r2SCAN meta-GGA gives Sc2NS [R3m] a lattice constant a of 3.343 Å, a lattice constant c of 17.89 Å, a density of 3.913 g/cm³ and a mean distance to the nearest neighbour of 2.351 Å.
DFT (PBEsol) gives NiPtCo [Imm2] a lattice constant a of 2.617 Å, a lattice constant b of 3.579 Å, a lattice constant c of 7.762 Å, a density of 14.28 g/cm³ and a mean distance to the nearest neighbour of 2.533 Å.
r2SCAN meta-GGA gives YMg6Ca [P-6m2] a lattice constant a of 6.774 Å, a lattice constant c of 5.215 Å, a density of 2.202 g/cm³ and a mean distance to the nearest neighbour of 3.233 Å.
r2SCAN meta-GGA gives AlTlLi2Se4 [I-4] (-2% biaxial strain in the (001) plane) a lattice constant a of 5.828 Å, a lattice constant c of 11.68 Å, a density of 4.697 g/cm³, a mean distance to the nearest neighbour of 2.461 Å, a shortest distance from Li to its first shell of neighbours of 2.516 Å and a longest distance from Li to its first shell of neighbours of 2.540 Å.
r2SCAN meta-GGA predicts that Al3InAsSb3 [Amm2] has a lattice constant a of 4.360 Å, a lattice constant b of 8.682 Å, a lattice constant c of 12.30 Å, a density of 4.536 g/cm³ and a mean distance to the nearest neighbour of 2.591 Å.
When ZrGe2 (Cmcm) is measured, a = 3.789, b = 14.975, c = 3.761 Å (diffraction, on the paper's own axes). r2SCAN meta-GGA predicts that ZrGe2 [Cmcm] has a lattice constant a of 3.809 Å, a lattice constant b of 15.23 Å, a lattice constant c of 3.776 Å, a density of 7.172 g/cm³ and a mean distance to the nearest neighbour of 2.679 Å.
In experiments on RhHfSb (F-43m), a = 6.236 Å (MgAgAs type). r2SCAN meta-GGA predicts that half-Heusler RhHfSb has a lattice constant a of 6.265 Å, a density of 10.89 g/cm³ and a mean distance to the nearest neighbour of 2.713 Å.
r2SCAN meta-GGA gives monoclinic TaBiBa2O6 (+1% uniaxial strain along [001]) a lattice constant a of 10.48 Å, a lattice constant b of 6.019 Å, a lattice constant c of 6.171 Å, a density of 7.982 g/cm³, a mean distance to the nearest neighbour of 2.175 Å and a shortest distance from O to its first shell of neighbours of 1.995 Å.